Calculated properties

Calculations on MgPd3Zr2 (space group P4/mmm) with r²SCAN yield a R at λ = 450 nm of 34 %, a R at λ = 550 nm of 52 %, a R at λ = 633 nm of 64 % and a R at λ = 650 nm of 66 %.
Calculations on alpha-O4Sr2V (space group I4/mmm) with GW (G0W0@r2SCAN) yield a calculated direct gap E_g^dir of 1.57 eV, a calculated E_g (with SOC) of 1.36 eV, a quasi-particle pole strength at the valence band top of 0.70 and a QP weight at the CBM of 0.70. As measured, O4Sr2V (I4/mmm) has a band gap of 0.2 eV (film, optical conductivity).